First-principles data

r2SCAN+D3(BJ) predicts that O (space group P42/mnm) has a largest local magnetic moment (spin contribution) of 0.832 μB and a median ħω of optical transitions of 15.07 eV.
DFT-HSE06 gives BiVSe4 (space group Pnna) (on the lattice of BiTaSe4) a largest local magnetic moment (spin contribution) of 1.707 μB.
DFT-PBEsol predicts that MnCs₂F₆ (space group P-3m1) ((0001) in-plane biaxial strain of +2%, no out-of-plane cell relaxation) has a largest local magnetic moment (spin contribution) of 2.701 μB, a MAE per atom (> 0 for easy axis) of 0.009 meV/atom, a magnetocrystalline anisotropy energy density (positive for an easy axis) of 0.076 MJ/m³, an orbital contribution to the magnetic moment of the most magnetic element of -0.025 μB, a strain energy of 1.567 meV/atom and a ⟨σ_∥⟩ (tension positive) of 1.215 GPa.
HSE12s gives CoRh₄Si₂ (space group R-3m) (parallel spin configuration) a largest local magnetic moment (spin contribution) of 2.432 μB.
DFT-HSE06 predicts that NaRuBiSbO6 (space group R3) (+2.4% biaxial strain in the (0001) plane) has a largest local magnetic moment (spin contribution) of 0.861 μB.
DFT-PBEsol predicts that AlCr₄CuSe₈ (space group F-43m) has a largest local magnetic moment (spin contribution) of 2.753 μB.
WC gives MnCa₂O₃ (space group Immm) (+3.6% [010] uniaxial strain, lateral dimensions fixed) a largest local magnetic moment (spin contribution) of 4.526 μB.
AM05+U predicts that CuFeO2 (space group P63/mmc) (spins up-up-down-down) (remark: doubtful: it relaxed to a cell whose proportions differ from the given one's by over 8%) has a largest local magnetic moment (spin contribution) of 4.363 μB and an energy relative to the FM-initialized state of -3.019 meV per Fe atom. Measurements on CuFeO2 (R-3m) find an ordered moment of 4.4 μB (for Fe, by neutron diffraction).